{"compound": "silver phosphate", "space_group": "P-43n", "lab value": "volume 13.68 Å³/atom (diffraction)", "method": "PBE+D3", "volume [A^3/atom]": 14}
{"compound": "211 MAX phase Ta2AlC", "method": "DFT (LDA)", "volume [A^3/atom]": 14}
{"compound": "Na2In2SiS6", "space_group": "Cc", "lab value": "volume 24.43 Å³/atom (293 K, diffraction)", "method": "DFT-r2SCAN", "volume [A^3/atom]": 25}
{"compound": "YNiAl2", "space_group": "Cmcm", "method": "DFT-PBEsol", "volume [A^3/atom]": 17}
{"compound": "scheelite strontium tungstate", "space_group": "I41/a", "method": "BLYP", "volume [A^3/atom]": 16}
{"compound": "CsBa2SnS4Cl", "space_group": "P21/c", "lab value": "volume 30.44 Å³/atom (153 K, diffraction)", "method": "vdW-DF3-opt2", "volume [A^3/atom]": 30}
{"compound": "TiAl3-type TaPd3", "lab value": "volume 15.01 Å³/atom (diffraction)", "method": "r²SCAN+D4", "volume [A^3/atom]": 15}
{"compound": "CaGeO3 perovskite", "space_group": "Pnma", "lab value": "volume 10.32 Å³/atom (diffraction)", "method": "MS2", "volume [A^3/atom]": 10}